| formula | symmetry | system | functional | remark | volume [Å³ per atom] | lab value |
|---|---|---|---|---|---|---|
| LaNi2O4 | I41/a | - | PBEsol | - | 11.4 | - |
| D022 Al3V | - | +1% biaxial strain parallel to (110) | r2SCAN | - | 14.7 | - |
| MnSTe | #187 | - | rev-vdW-DF2 | not the ground state; doubtful: it relaxed to a cell whose proportions differ from the given one's by over 8% | 19.3 | - |
| Ca5PdAg4 | P4/mmm | - | PBEsol | - | 23.5 | - |
| Li-Zn compound Li4Zn3 | #191 | - | PET-OMAD-S (machine-learned potential) | - | 15.6 | - |
| LaAg2GeSb | P4/nmm | - | PBEsol | - | 22.4 | - |
| silver iron tin selenide AgFeSnSe4 | #74 | +2% biaxial strain parallel to (001) | PBEsol | - | 22.3 | - |
| Rh-Zn-Sn compound Rh4Zn3Sn | #139 | - | r²SCAN+rVV10 | - | 13.9 | - |
| magnesium zinc oxide MgZn2O3 | #164 | -0.8% biaxial strain parallel to (0001) | r2SCAN | - | 9.5 | - |
| BO5PPb | #152 | - | PET-MAD-S 1.6 (machine-learned potential) | - | 11.9 | volume = 11.55 Å³/atom (diffraction) |
| lanthanum oxide La3O | #167 | - | r2SCAN | - | 27.8 | - |
| Mg-Pd-Sn-Pb compound Mg4Pd6SnPb | #12 | - | PET-OMat-S (machine-learned potential) | - | 17.3 | - |